DFT results

1. In4V2O7 (P-3m1): PET-MAD-S 1.6 (machine-learned potential) shear modulus (Hill average) 12.13 GPa, Young's modulus (Hill average) 33.17 GPa, elastic constant C11 67.11 GPa, elastic constant C12 43.27 GPa, elastic constant C13 26.84 GPa, elastic constant C33 54.22 GPa
2. In3P2As (P3m1, no. 156), biaxial ε_∥ = -1.5%, (0001) plane: DFT (r2SCAN) lattice constant a 4.159 Å, lattice constant c 10.44 Å, density 5.111 g/cm³, mean distance to the nearest neighbour 2.558 Å, shortest distance from In to its first shell of neighbours 2.551 Å, longest distance from In to its first shell of neighbours 2.634 Å
3. L10 TiGa, biaxial ε_∥ = +1.2%, (001) plane: DFT (r2SCAN) (remark: without LO-TO splitting) highest zone-center phonon frequency 272 cm⁻¹
4. rhombohedral KNbO3 (R3m, no. 160): DFT (LDA) volume 12.4 Å³ per atom [measured: KNbO3 (P4mm): volume 12.98 Å³/atom (diffraction)]
5. RhCu (P-6m2, no. 187): DFT-PBEsol density 10.89 g/cm³, mean distance to the nearest neighbour 2.611 Å, lattice constant a 2.625 Å, lattice constant c 4.253 Å, mean distance from the Rh site to its 12 nearest neighbours 2.618 Å
6. LiF2H (R-3m, no. 166): DFT-PBE lattice constant a 3.031 Å, lattice constant c 13.26 Å, density 2.171 g/cm³, mean distance to the nearest neighbour 1.373 Å, shortest distance from Li to its first shell of neighbours 2.046 Å, longest distance from Li to its first shell of neighbours 2.046 Å [measured: a = 3.003, c = 13.186 Å (CsCl2I type), density 2.22 g/cm³]
7. FeCo3Ni3Ge (P4mm, no. 99): PBE+rVV10L net magnetic moment 0.95 μB per atom
8. HfTi3O8 (C2/m, no. 12): HSE03 calculated band gap 3.18 eV
9. CoRu (R-3m, no. 166), using the CoFe cell parameters: DFT-PBE calculated band gap 0.00 eV
10. HfZrTiO6 (P3m1): MACE-MPA-0 (machine-learned potential) formation energy -3.34 eV per atom
11. SnGe7Si4 (Cm, no. 8): DFT-PBEsol formation energy 0.05 eV per atom
12. In6Se5S, sheet: rev-vdW-DF2 calculated smallest direct gap 1.492 eV
13. BVO4 (I-4, no. 82), P = 6 GPa: RPBE calculated band gap 2.78 eV
14. Cs6ZnSnS6 (Cm, no. 8), biaxial ε_∥ = -2.4%, (100) plane: PET-MAD-S 1.6 (machine-learned potential) volume 35.6 Å³ per atom
15. Ba2ZrTiO6 (Fm-3m, no. 225), +1.5% biaxial strain parallel to (001), zero out-of-plane strain: DFT (LDA) hole mass (harmonic mean over directions) 1.145 m_e, energy relative to the unstrained cell 7.990 meV/atom, mean in-plane stress, positive in tension 6.199 GPa
16. GeFCl (P4/nmm): DFT (r2SCAN) density 4.086 g/cm³, mean distance to the nearest neighbour 2.498 Å, lattice constant a 3.700 Å, mean distance from the Ge site to its 4 nearest neighbours 2.326 Å
17. InGaSe2 (R3m, no. 160): r2SCAN+D3(BJ) (remark: doubtful: it includes the strain energy of another functional's geometry) formation energy -0.64 eV per atom
18. GeSi2N4 (Pm, no. 6), biaxial ε_∥ = -2.4%, (100) plane: HSE06@PBE calculated band gap 5.60 eV
19. CsCu3O2 (P-3m1): PBEsol+U lowest optical phonon at the zone centre (negative if imaginary) 42.92 cm⁻¹
20. In4Al2As5Sb (Cm, no. 8), biaxial ε_∥ = -2%, (100) plane: DFT (r2SCAN) lattice constant a 14.24 Å, lattice constant b 4.191 Å, lattice constant c 11.85 Å, density 5.213 g/cm³, mean distance to the nearest neighbour 2.517 Å, shortest distance from As to its first shell of neighbours 2.431 Å
21. TiNbVN3 (C2/m, no. 12): MACE-MPA-0 (machine-learned potential) bulk modulus 256 GPa
22. TaTi2S4Se2 (P-3m1, no. 164): optB88-vdW density of states within about 0.2 eV of the Fermi level 0.344 states/eV per atom
23. WTaSeTe3 (P3m1, no. 156): rev-vdW-DF2 formation energy -0.26 eV per atom
24. In2TeSe, 2D sheet: HSEsol (remark: doubtful) electron affinity 4.09 eV